AlCrO2Cl2 (#25), uniaxial strain ε = +3% along [010] by LDA+U (remark: doubtful) => harmonic average of the effective mass of holes over crystal directions 1.352 m_e
IrPtAl2 (P4/mmm) by DFT-r2SCAN (remark: doubtful: it includes the strain energy of another functional's geometry) => E_f -1.0 eV per atom
AlCo2Ti (#123), uniaxial strain ε = -1.6% along [001] by DFT-PBEsol => minimum optical phonon frequency ω_min at the Γ point (imaginary modes negative) 201.6 cm⁻¹
PbGe3S4 (#8) by DFT-PBEsol => harmonic average of the effective mass of holes over crystal directions 0.300 m_e
GaInCu2O4 (#164), uniaxial [0001] strain of +1.5%, laterally clamped by GW (G₀W₀@PBE) => calculated energy band gap 1.5 eV
wurtzite ZnTe by PET-MAD-S 1.6+D3(BJ) (machine-learned potential) (remark: without LO-TO splitting) => highest-frequency Γ mode without LO–TO splitting 186 cm⁻¹ [experiment: ZnTe (zinc blende, F-43m): highest zone-centre phonon 177 cm⁻¹ (single crystal, 300 K, off-resonance Raman)]
CuP2SbSe6 (C2) by MACE-MPA-0+D3(BJ) (machine-learned potential) => E_f -0.1 eV per atom
RuZrPbBaO6 (#99) by DFT-PBE => magnetic moment per atom 0.2 μ_B/atom
InSbSeTe2, two-dimensional structure by DFT-PBEsol => harmonic average of the effective mass of holes over crystal directions 0.300 m_e
Sn3TiSe8 (#12) by SCAN (remark: doubtful) => electronic DOS in a window of about ±0.4 eV centered on the Fermi energy 0.169 states/eV per atom
CdS (#187) by PBE+D3(BJ) => V/N 21 Å3/atom [experiment: CdS (F-43m): volume 24.81 Å³/atom (diffraction)]
SnSi3 (R3m), +3% biaxial strain in the (0001) plane by GFN1-xTB (tight binding) => strain energy per atom 17.78 meV atom⁻¹, mean in-plane stress (negative in compression) 3.731 GPa
Sn6In2CoAu (#5) by DFT-r2SCAN (remark: doubtful) => electronic DOS in a window of about ±0.2 eV centered on the Fermi energy 0.405 states/eV per atom
Cd2MgTe3 (#156) by LAK => E_f -0.7 eV per atom
Mo5W (#10) by MACE-MPA-0 (machine-learned potential) => V/N 16 Å3/atom
TiZrSr2O6 (#25) by SevenNet-l3i5 (machine-learned potential) => V/N 14 Å3/atom